- NaAu₃TiTe₄ [P-43m, No. 215]: HSE06 hybrid DFT calculated band gap 1.41 eV
- LiZrSe₂ [P-3m1, No. 164]: DFT-LDA calculated band gap 0.00 eV
- Hf4Au4InGa3 [P-43m]: HSE06 hybrid DFT calculated band gap 0.74 eV
- Zr3O [P6322]: optB86b-vdW calculated band gap 0.00 eV
- Ca₄S₃Se [P4/mmm, No. 123], at 1 GPa: HSE06 hybrid DFT calculated band gap 3.19 eV
- wurtzite BP, +0.8% uniaxial strain along [11-20]: HSE06 hybrid DFT calculated band gap 1.79 eV [expt.: unstrained BP (F-43m): band gap = 2.0 eV (298 K)]
- Rh₅Sb₃ [Cmmm, No. 65]: r2SCAN+SOC calculated band gap 0.00 eV
- WNbC₂ [Pmm2, No. 25]: DFT (PBEsol) calculated band gap 0.00 eV
- AgInTeSe [I212121]: HISS+SOC calculated band gap 1.18 eV
- ZrTi₂Ga₄ [I4/mmm, No. 139]: HSE06 hybrid DFT calculated band gap 0.00 eV
- AgCNS [Pnnm, No. 58], +1.5% biaxial strain in the (001) plane, other dimensions held: HSE06 hybrid DFT calculated band gap 3.38 eV [expt.: AgCNS (C2/c): band gap = 3.4 eV (powder, nanostructure, diffuse reflectance)]
- InAlPAs [Pmm2, No. 25], +3% biaxial strain in the (001) plane, other dimensions held: HSE06 hybrid DFT calculated band gap 1.53 eV
- MgCd₃S₃Se [P3m1, No. 156]: SCAN0 calculated band gap 2.90 eV
- GaAlO₃ [Pmn2₁, No. 31]: DD-PBE0 calculated band gap 6.43 eV [expt.: GaAlO3 (alloy, R-3c): band gap = 6.45 eV (film, XPS energy-loss onset)]
- PbBrI [P2₁/m, No. 11], +2% biaxial strain in the (100) plane, other dimensions held: HSE06 hybrid DFT calculated band gap 3.15 eV
- SnGeSeTe [R3m, No. 160], +3% biaxial strain in the (0001) plane: mBJ calculated band gap 0.66 eV
- Ti₅V [P-62m, No. 189]: HSE06 hybrid DFT calculated band gap 0.00 eV
- CSi9 [I-4]: TASK calculated band gap 1.19 eV
- SiO₂ [C222₁, No. 20], +3.6% shear strain between [100] and [010]: HSE06 hybrid DFT calculated band gap 7.51 eV [expt.: unstrained SiO2 (amorphous): band gap = 8.9 eV (approximate)]
- Ag₂POF₅ [Imm2, No. 44]: SG4 calculated band gap 2.02 eV
- LiZnH3 [R-3c]: HISS calculated band gap 3.86 eV
- Ge₃Sn₃Se₂Te₄ [C2/m, No. 12]: HSE06 hybrid DFT calculated band gap 0.30 eV
- ZnIn2GeN4 [Pm]: LMBJ calculated band gap 0.87 eV
- Ba₃As₂O₈ [R-3m, No. 166]: mTASK calculated band gap 6.77 eV
- Ti₃CuN [P6₃/mmc, No. 194]: HSE06 hybrid DFT calculated band gap 0.00 eV
- LiHSe [Cc, No. 9]: PBEsol+D3 calculated band gap 2.74 eV
- Mg₄ZnCdS₆ [C2/m, No. 12]: DD-RSH-CAM calculated band gap 3.18 eV
- CdPb₂Sn₂Te₅ [Imm2, No. 44]: HSE12 (remark: doubtful) calculated band gap 0.25 eV
- 2-MnP4 [P-1]: DFT (PBEsol) calculated band gap 0.44 eV [expt.: MnP4 (monoclinic 8-layer (8L), C2/c): band gap = 0.28 eV (single crystal, thermal gap, twice the resistivity activation energy, resistivity vs temperature)]
- KAg₃SnSe₄ [P-43m, No. 215]: HSE06 hybrid DFT calculated band gap 1.93 eV
- Pb2Ge2SeTe3 [R-3m]: HSE06 hybrid DFT calculated band gap 0.59 eV
- SiS₂ [P3₂21, No. 154]: HSE06 hybrid DFT calculated band gap 3.55 eV